Calculations on NaK5P2 [P3m1, #156] with PBEsol yield a volume per atom of 32.8 Å^3/atom.
Calculations on Ag4ScSr2Ge3 [P-4m2, #115] with PBEsol yield a volume per atom of 21.6 Å^3/atom.
With PBEsol, we obtain for Co2CsS2 [I4/mmm, #139] a volume per atom of 18.8 Å^3/atom.
With PBEsol, we obtain for Zn3MgSTe3 [Pm, #6] a volume per atom of 26.7 Å^3/atom.
Calculations on CoV11 [Immm, #71] with MEAM (force field) yield a volume per atom of 13.5 Å^3/atom.
With r²SCAN+D3(BJ), we obtain for LaYO4 [Cm] a volume per atom of 14.0 Å^3/atom.
With HISS, we obtain for Ag3Cu3Ti4 [Amm2, #38] (remark: not the ground state; doubtful) a volume per atom of 16.2 Å^3/atom.
Calculations on Zn3MgSeSTe2 [C2, #5] with PBEsol yield a volume per atom of 25.1 Å^3/atom.
Calculations on BaZrF6 [Cmme] with PET-MAD-S 1.6 (machine-learned potential) yield a volume per atom of 15.0 Å^3/atom. As measured, BaZrF6 (Cmme) has a volume of 15.02 Å³/atom (293 K, diffraction).
Calculations on V5Si [Cmmm] with r²SCAN+D3(BJ) yield a volume per atom of 12.8 Å^3/atom.
With vdW-DF-C09, we obtain for BaSbO3 [R-3, #148] a volume per atom of 15.4 Å^3/atom.
Calculations on Au2ScMgSi2 [P-6m2, #187] with PET-OMat-S (machine-learned potential) yield a volume per atom of 17.8 Å^3/atom.